{"formula": "ruthenium metal", "xc": "EAM (force field)", "bulk modulus B [GPa]": 459, "lab value": "bulk modulus 321 GPa (hexagonal)"}
{"formula": "Al₆Ni₄HfBa", "sg": "P6/mmm, #191", "case": "-1.2% biaxial strain in the (0001) plane", "xc": "DFT (PBEsol)", "lattice parameter a [Å]": 5.208, "cell length c [Å]": 7.994, "ρ [g/cc]": 6.300, "average nearest-neighbor distance [Å]": 2.559, "shortest Al–neighbor distance in the first coordination shell [Å]": 2.449, "d_max from Al to its first coordination shell [Å]": 2.604}
{"formula": "molybdenum", "xc": "PET-MAD-S 1.6 (machine-learned potential)", "longitudinal sound velocity vl (polycrystalline) [km/s]": 5.547, "isotropic aggregate VS [km/s]": 3.182, "Debye temperature derived from elastic moduli [K]": 419.3, "lab value": "longitudinal speed of sound 6250 m/s (bcc), transverse speed of sound 3350 m/s (298 K), Debye temperature 450 K (compiled low-temperature limit)"}
{"formula": "W₃V", "sg": "Cmmm, #65", "xc": "DFT (PBEsol)", "ρ [g/cc]": 16.60, "average nearest-neighbor distance [Å]": 2.650, "lattice parameter a [Å]": 3.113, "cell length b [Å]": 4.438, "cell length c [Å]": 8.723, "average first-shell bond length around the W site [Å]": 2.839}
{"formula": "ordered Sn₀.₅Ge₀.₅O₂", "sg": "Cmmm, #65", "xc": "DFT (PBE)", "formation energy [eV/atom]": -1.4}
{"formula": "ScHO₂", "sg": "Cmc2₁, #36", "case": "at 4 GPa", "xc": "r2SCAN+D3(BJ)", "calculated band gap [eV]": 5.0}
{"formula": "rubidium germanium iodide", "sg": "P2₁/m, #11", "xc": "DFT-LDA", "me* [m0]": 0.56}
{"formula": "cobalt monogermanide", "sg": "Pm-3m, #221", "xc": "DFT (PBE)", "atomic volume [Å3/atom]": 13}
{"formula": "rock-salt CsCl", "sg": "Fm-3m", "case": "at 3 GPa", "xc": "PBE+D3(BJ)", "calculated band gap [eV]": 5.2, "lab value": "CsCl (Pm-3m) at ambient pressure: band gap 8.3 eV"}
{"formula": "CoPS3", "case": "sheet", "xc": "WC", "electron work function [eV]": 4.8}
{"formula": "AlCo₄Ge", "sg": "P-6m2, #187", "xc": "DFT (PBE)", "atomic volume [Å3/atom]": 12}
{"formula": "scheelite-type KO₄I", "xc": "PW91", "atomic volume [Å3/atom]": 18, "lab value": "volume 17.49 Å³/atom (diffraction)"}
{"formula": "ordered Cd₀.₅Zn₀.₅MoO₄", "sg": "P2, #3", "case": "+0.8% biaxial strain in the (100) plane", "xc": "DFT (PBEsol)", "lattice parameter a [Å]": 4.794, "cell length b [Å]": 5.887, "cell length c [Å]": 4.978, "ρ [g/cc]": 5.882, "average nearest-neighbor distance [Å]": 1.870, "shortest Zn–neighbor distance in the first coordination shell [Å]": 2.007}
{"formula": "CoIr", "sg": "R-3m, #166", "case": "+2.4% uniaxial strain along [0001]", "xc": "DFT (PBEsol)", "N(E) within ~0.4 eV of EF [states/eV per atom]": 1.243, "maximum site-projected spin moment [μB]": 1.669, "E_strain [meV atom⁻¹]": 10.61, "uniaxial stress σ (positive in tension) [GPa]": 11.68}
{"formula": "fcc titanium", "xc": "AM05", "N(E) within ~0.2 eV of EF [states/eV per atom]": 1.656, "mean Fermi velocity ⟨vF⟩ [10⁵ m/s]": 3.510, "shear modulus (VRH average) [GPa]": 37.14, "VRH Young's modulus [GPa]": 100.8, "C11 [GPa]": 137.7, "C12 [GPa]": 108.0, "lab value": "Ti (P63/mmc): shear modulus 46 GPa (ultrasonic pulse-echo), Young's modulus 116 GPa (ultrasonic pulse-echo)"}
{"formula": "AgAl4", "sg": "P-6m2", "case": "+2% biaxial strain in the (11-20) plane", "xc": "PET-MAD-S 1.6 (machine-learned potential)", "atomic volume [Å3/atom]": 17}
{"formula": "spinel CdCr2S4", "sg": "Fd-3m", "case": "spins alternating (001) planes", "xc": "DFT-LDA", "calculated band gap [eV]": 0.4, "lab value": "CdCr2S4 (spinel, Fd-3m): optical gap 1.6 eV (300 K, approximate)"}
{"formula": "SiC", "sg": "P63mc", "xc": "DFT (PBE)", "calculated band gap [eV]": 2.0, "lab value": "SiC (6-layer polytype, P63mc): band gap 3.02 eV (optical)"}
{"formula": "YAu2Si2", "sg": "I4/mmm", "xc": "DFT (PBE)", "ρ [g/cc]": 9.591, "average nearest-neighbor distance [Å]": 2.590, "lattice parameter a [Å]": 4.268, "cell length c [Å]": 10.24, "average Y-site bond length (16 nearest neighbors) [Å]": 3.282, "lab value": "a = 4.23, c = 10.18 Å (ThCr2Si2 type, X-ray powder diffraction)"}
{"formula": "Sn₂AuNi", "sg": "P-3m1, #164", "xc": "DFT (PBE)", "formation energy [eV/atom]": -0.2}
{"formula": "AlGaScInO₆", "sg": "R3, #146", "case": "+0.75% uniaxial strain along [0001]", "xc": "DFT (PBEsol)", "E_strain [meV atom⁻¹]": 0.391, "uniaxial stress σ (positive in tension) [GPa]": 1.835}
{"formula": "Cr₂OTeBr₂", "sg": "Pmm2, #25", "xc": "DFT (PBEsol)", "N(E) within ~0.2 eV of EF [states/eV per atom]": 0.545, "spin polarization ratio near the Fermi energy [%]": 90.27, "maximum site-projected spin moment [μB]": 4.105}
{"formula": "Ho2Fe17C3", "sg": "R-3m", "xc": "DFT (PBE)", "formation energy [eV/atom]": -0.1}
{"formula": "AgGaOS", "sg": "P3m1", "xc": "DFT (r2SCAN)", "N(E) within ~0.2 eV of EF [states/eV per atom]": 0.363, "mean Fermi velocity ⟨vF⟩ [10⁵ m/s]": 2.698}
{"formula": "CuAu-ordered AlGaAs2", "sg": "P-4m2", "xc": "HSE06@PBE", "calculated band gap [eV]": 1.6}
{"formula": "GeSiN2", "sg": "R3m", "xc": "rSCAN", "calculated band gap [eV]": 2.0}
{"formula": "Ta2O5", "sg": "Pmmn", "xc": "MACE-MPA-0 (machine-learned potential)", "remark": "doubtful", "total energy with respect to the Pmm2 structure [meV atom⁻¹]": -42.09}
{"formula": "alpha-lithium aluminum oxide", "case": "+0.8% uniaxial strain along [1-100]", "xc": "HSE06@PBE", "calculated band gap [eV]": 7.9}
{"formula": "full-Heusler Co₂VSi", "xc": "DFT (r2SCAN)", "N(E) within ~0.2 eV of EF [states/eV per atom]": 0.631, "mean Fermi velocity ⟨vF⟩ [10⁵ m/s]": 2.336, "spin polarization ratio near the Fermi energy [%]": 99.89, "maximum site-projected spin moment [μB]": 1.192}
{"formula": "ordered Sn₀.₅Si₀.₅HfO₄", "sg": "Pmmm, #47", "xc": "DFT (PBEsol)", "atomic volume [Å3/atom]": 11}
{"formula": "W2MoReS8", "sg": "P-6m2", "case": "+1.5% shear strain between [1-100] and [0001]", "xc": "GFN1-xTB (tight binding)", "remark": "doubtful: it relaxed to a cell whose proportions differ from the given one's by over 8%", "N(E) within ~0.4 eV of EF [states/eV per atom]": 0.207, "E_strain [meV atom⁻¹]": 0.104, "τ_shear [GPa]": 0.128}
{"formula": "ordered Ge₁.₅Si₁.₅N₄", "sg": "R3, #146", "case": "-1.5% biaxial strain in the (0001) plane", "xc": "DFT (PBEsol)", "lattice parameter a [Å]": 9.231, "cell length c [Å]": 5.800, "ρ [g/cc]": 4.821, "average nearest-neighbor distance [Å]": 1.752, "shortest N–neighbor distance in the first coordination shell [Å]": 1.725, "d_max from N to its first coordination shell [Å]": 1.847}